First-principles data

DFT (PBEsol) run on Mg2Pb (Fm-3m) finished: cell volume per atom = 26.6 A^3/atom [experimental value: volume 26.62 Å³/atom (diffraction)]
r2SCAN meta-GGA run on InGa2N3 (I-4m2), +2% isotropic strain within the (001) plane finished: E(ε) − E(0) = 6.562 meV atom⁻¹, average in-plane stress (tensile positive) = 4.037 GPa
RPBE run on CuBiOTe (P4/nmm), +2% isotropic strain within the (100) plane (remark: doubtful) finished: DOS within ~0.2 eV of E_F = 0.111 states/eV per atom
DFT (PBE) run on 4H-SiC (P6_3mc), -1.2% isotropic strain within the (0001) plane finished: E(ε) − E(0) = 5.701 meV atom⁻¹, average in-plane stress (tensile positive) = -7.338 GPa
DFT (PBEsol) run on HfGeSi2O8 (Pm) finished: hole effective mass (harmonic mean over directions) = 1.583 m_e
revPBE run on GeSiO4 (Cmmm), +2% uniaxial strain parallel to [010] (remark: doubtful: it includes the strain energy of another functional's geometry) finished: E(ε) − E(0) = -4.295 meV atom⁻¹
PET-OMat-S (machine-learned potential) run on Ba3ZrTi2O9 (Pmm2), -1.6% uniaxial strain along [010] finished: E(ε) − E(0) = 2.459 meV atom⁻¹, stress along the uniaxial loading direction (positive for tension) = -3.419 GPa
DFT (PBE) run on MgB2TiO6 (R-3), -0.8% isotropic strain within the (11-20) plane finished: theoretical minimum direct energy gap = 2.859 eV
HSE06 hybrid DFT run on HfSSe, two-dimensional (2D) nanosheet finished: theoretical bandgap = 1.62 eV
DFT (PBEsol) run on Li2GaAlGe2 (R3m) (remark: without LO-TO splitting) finished: highest optical phonon frequency at Γ = 378 cm-1
DFT (PBE) run on Ba3HfTi2O9 (P4/mmm), under uniaxial strain of +2% in the [001] direction, other dimensions fixed finished: hole effective mass (harmonic mean over directions) = 1.822 m_e, E(ε) − E(0) = 4.384 meV atom⁻¹, stress along the uniaxial loading direction (positive for tension) = 5.333 GPa
MEAM (force field) run on hcp Rh (P6_3/mmc) (remark: without LO-TO splitting) finished: highest optical phonon frequency at Γ = 319 cm-1
DFT (PBE) run on AuAl2 (Fm-3m), at the lattice parameters of AuGa2 finished: incompressibility = 71 GPa
DFT (PBE) run on CaMgNH (I41md) finished: average electron effective mass = 0.74 m_e
DFT (PBE) run on Y3InGa3AlN8 (Pm), +3% uniaxial strain parallel to [001] finished: hole effective mass (harmonic mean over directions) = 2.428 m_e, E(ε) − E(0) = 5.128 meV atom⁻¹, stress along the uniaxial loading direction (positive for tension) = 4.001 GPa
HSE06@PBE run on Al5BN6 (R3), under uniaxial strain of +2.4% in the [0001] direction, other dimensions fixed finished: theoretical bandgap = 5.62 eV